DFT results

Mg3Ni3PtO8 in R-3m | r²SCAN+U and HSE06 | optical permittivity ε_opt 4.00 | vibrational part of the static dielectric constant 5.36 | refractive index n 2.00 | birefringence 0.118 | sub-gap reflectivity R 0.111 | clamped-ion polarisability 17.9 Å³ per formula unit
orthorhombic IrAsS in Pca2_1, #29 | HSE06 | optical permittivity ε_opt 12.4 | refractive index n 3.53 | birefringence 0.031 | sub-gap reflectivity R 0.312 | clamped-ion polarisability 9.28 Å³ per formula unit
RbAuUSe3 in Cmcm | HSE06 | optical permittivity ε_opt 6.37 | refractive index n 2.52 | birefringence 0.596 | sub-gap reflectivity R 0.187 | clamped-ion polarisability 25.7 Å³ per formula unit
trigonal VCaBaF6 in P-31c, #163 | HSE06 | optical permittivity ε_opt 2.07 | refractive index n 1.44 | birefringence 0.017 | sub-gap reflectivity R 0.032 | clamped-ion polarisability 9.82 Å³ per formula unit
monoclinic TiPb3O5 in P2_1, #4 | r²SCAN | optical permittivity ε_opt 5.03 | vibrational part of the static dielectric constant 13.8 | refractive index n 2.24 | birefringence 0.091 | sub-gap reflectivity R 0.147 | clamped-ion polarisability 22.2 Å³ per formula unit
hexagonal NH4In(C2O4)2·2H2O in P6_222, #180 | r²SCAN and r²SCAN+rVV10 | optical permittivity ε_opt 2.30 | refractive index n 1.52 | birefringence 0.041 | sub-gap reflectivity R 0.042 | clamped-ion polarisability 19.0 Å³ per formula unit | highest polar LO phonon frequency 3640 1/cm
SrHgGeSe4 in Ama2 | HSE06 | optical permittivity ε_opt 6.43 | refractive index n 2.54 | birefringence 0.426 | sub-gap reflectivity R 0.189 | clamped-ion polarisability 29.9 Å³ per formula unit
Li2(BH4)(NH2) in R-3 | HSE06 | optical permittivity ε_opt 2.31 | refractive index n 1.52 | birefringence 0.010 | sub-gap reflectivity R 0.042 | clamped-ion polarisability 6.39 Å³ per formula unit
orthorhombic PdCs2As2 in Cmcm, #63 | HSE06 | optical permittivity ε_opt 6.75 | refractive index n 2.60 | birefringence 0.638 | sub-gap reflectivity R 0.197 | clamped-ion polarisability 26.0 Å³ per formula unit
pyrite-type GeN2 in Pa-3, #205 | r²SCAN | optical permittivity ε_opt 6.70 | vibrational part of the static dielectric constant 8.06 | refractive index n 2.59 | birefringence 0.000 | sub-gap reflectivity R 0.196 | clamped-ion polarisability 4.00 Å³ per formula unit
orthorhombic LuLaO3 | HSE06 | optical permittivity ε_opt 4.08 | refractive index n 2.02 | birefringence 0.049 | sub-gap reflectivity R 0.114 | clamped-ion polarisability 8.85 Å³ per formula unit
trigonal TiSrTeO6 in P-31c, #163 | r²SCAN | optical permittivity ε_opt 3.74 | vibrational part of the static dielectric constant 8.92 | refractive index n 1.93 | birefringence 0.304 | sub-gap reflectivity R 0.101 | clamped-ion polarisability 14.3 Å³ per formula unit
cubic GaIrFeTi in F-43m, #216 | HSE06 | optical permittivity ε_opt 24.7 | refractive index n 4.97 | birefringence 0.000 | sub-gap reflectivity R 0.442 | clamped-ion polarisability 11.3 Å³ per formula unit
Ba2In2O5 in C2/c | r²SCAN (remark: has imaginary modes) | optical permittivity ε_opt 4.34 | refractive index n 2.08 | birefringence 0.092 | sub-gap reflectivity R 0.124 | clamped-ion polarisability 18.8 Å³ per formula unit | highest polar LO phonon frequency 666 1/cm
NaCl-type KH | HSE06 | optical permittivity ε_opt 2.56 | refractive index n 1.60 | birefringence 0.000 | sub-gap reflectivity R 0.053 | clamped-ion polarisability 3.71 Å³ per formula unit; vs experimental value: refractive index 1.453 (cubic, at 589 nm)
rhombohedral SnNiO3 in R3c, #161 | HSE06 | optical permittivity ε_opt 4.28 | refractive index n 2.07 | birefringence 0.022 | sub-gap reflectivity R 0.121 | clamped-ion polarisability 6.88 Å³ per formula unit
pyroxene-type GaBiO3 | r²SCAN | optical permittivity ε_opt 4.77 | refractive index n 2.19 | birefringence 0.123 | sub-gap reflectivity R 0.138 | clamped-ion polarisability 9.26 Å³ per formula unit | highest polar LO phonon frequency 727 1/cm
cubic Cs3SbO3 in P2_13, #198 | r²SCAN and r²SCAN+rVV10 | optical permittivity ε_opt 3.27 | vibrational part of the static dielectric constant 4.55 | refractive index n 1.81 | birefringence 0.000 | sub-gap reflectivity R 0.083 | clamped-ion polarisability 19.2 Å³ per formula unit
triclinic MgH2P2O6·4H2O in P-1, #2 | HSE06 | optical permittivity ε_opt 2.33 | refractive index n 1.52 | birefringence 0.046 | sub-gap reflectivity R 0.043 | clamped-ion polarisability 15.2 Å³ per formula unit
K2NiF4 in I4/mmm | r²SCAN+U and HSE06 | optical permittivity ε_opt 2.10 | vibrational part of the static dielectric constant 3.86 | refractive index n 1.45 | birefringence 0.013 | sub-gap reflectivity R 0.034 | clamped-ion polarisability 6.71 Å³ per formula unit; vs experimental value: refractive index 1.432 (powder, at 589 nm, grain immersion in white light)
tetragonal FeCuLuBaO5 in P4mm, #99 | HSE06 | optical permittivity ε_opt 4.73 | refractive index n 2.17 | birefringence 0.150 | sub-gap reflectivity R 0.137 | clamped-ion polarisability 15.1 Å³ per formula unit
orthorhombic HgMgS2 in Pna2_1, #33 | HSE06 | optical permittivity ε_opt 5.15 | refractive index n 2.27 | birefringence 0.025 | sub-gap reflectivity R 0.151 | clamped-ion polarisability 13.4 Å³ per formula unit
orthorhombic ZnSeO3 in Pbca, #61 | HSE06 | optical permittivity ε_opt 3.31 | refractive index n 1.82 | birefringence 0.165 | sub-gap reflectivity R 0.084 | clamped-ion polarisability 7.01 Å³ per formula unit
CsCoCl3·2H2O in Pcca | HSE06 | optical permittivity ε_opt 2.69 | refractive index n 1.64 | birefringence 0.090 | sub-gap reflectivity R 0.059 | clamped-ion polarisability 15.7 Å³ per formula unit
monoclinic RuAlCa2O6 in C2/m, #12 | HSE06 | optical permittivity ε_opt 5.16 | refractive index n 2.27 | birefringence 0.016 | sub-gap reflectivity R 0.151 | clamped-ion polarisability 14.9 Å³ per formula unit
orthorhombic ZnSr2AsP in Cmc2_1, #36 | r²SCAN and r²SCAN+rVV10 | optical permittivity ε_opt 8.70 | vibrational part of the static dielectric constant 7.55 | refractive index n 2.95 | birefringence 0.088 | sub-gap reflectivity R 0.244 | clamped-ion polarisability 22.2 Å³ per formula unit
trigonal CrLaTeO6 in P-31c, #163 | r²SCAN+U and HSE06 | optical permittivity ε_opt 3.76 | vibrational part of the static dielectric constant 9.74 | refractive index n 1.94 | birefringence 0.116 | sub-gap reflectivity R 0.102 | clamped-ion polarisability 13.8 Å³ per formula unit
monoclinic La3NTe3 in C2/m, #12 | HSE06 | optical permittivity ε_opt 7.79 | refractive index n 2.79 | birefringence 0.116 | sub-gap reflectivity R 0.223 | clamped-ion polarisability 36.5 Å³ per formula unit
monoclinic TaErO4 in C2/c, #15 | r²SCAN | optical permittivity ε_opt 4.32 | vibrational part of the static dielectric constant 14.3 | refractive index n 2.08 | birefringence 0.120 | sub-gap reflectivity R 0.123 | clamped-ion polarisability 9.00 Å³ per formula unit
orthorhombic WCaON2 in Pmc2_1, #26 | HSE06 | optical permittivity ε_opt 6.67 | refractive index n 2.58 | birefringence 0.615 | sub-gap reflectivity R 0.195 | clamped-ion polarisability 10.0 Å³ per formula unit
BaCr2O4 in Pmmn | r²SCAN+U and HSE06 | optical permittivity ε_opt 4.06 | vibrational part of the static dielectric constant 7.16 | refractive index n 2.01 | birefringence 0.111 | sub-gap reflectivity R 0.113 | clamped-ion polarisability 11.4 Å³ per formula unit
orthorhombic NbBa2O3N in Cmcm, #63 | HSE06 | optical permittivity ε_opt 5.38 | refractive index n 2.32 | birefringence 0.463 | sub-gap reflectivity R 0.158 | clamped-ion polarisability 16.2 Å³ per formula unit